Fe2O(AsO4) in C2/c by r2SCAN+U -> mean atomic volume 12.0 Å^3/atom
LiMnP in Pnma by r²SCAN -> largest atomic magnetic moment 3.92 Bohr magnetons, saturation magnetization 0.00 T, lowest energy among non-FM spin configurations, referenced to FM -364 meV per magnetic atom
cubic Li2Hg2S3 in I213, cubic by HSE06+D3 -> mean atomic volume 24.1 Å^3/atom
orthorhombic BaCuB2O5 in Pmmm, orthorhombic by r²SCAN -> calculated Eg 1.61 eV
orthorhombic Rb2PdTe2 in Immm, orthorhombic by r²SCAN -> calculated density 4.97 g cm⁻³, energy above the lowest-energy combination of other phases -26 meV/atom, cohesive energy 2.98 eV/atom
monoclinic Fe2V4O13 in C2/m, monoclinic by r2SCAN+U -> mean atomic volume 12.1 Å^3/atom [measured: Fe2V4O13 (P21/c): volume 14.63 Å³/atom (153 K, diffraction)]
trigonal Na2EuAu2 in P-3m1, trigonal by GGA-PBE -> largest atomic magnetic moment 6.77 Bohr magnetons, saturation magnetization 0.00 T, absolute spin polarisation at the Fermi level 0.0 %, lowest energy among non-FM spin configurations, referenced to FM -5 meV per magnetic atom
tetragonal LuAg2 in I4/mmm, tetragonal by r²SCAN -> magnetization M 0.00 μB per atom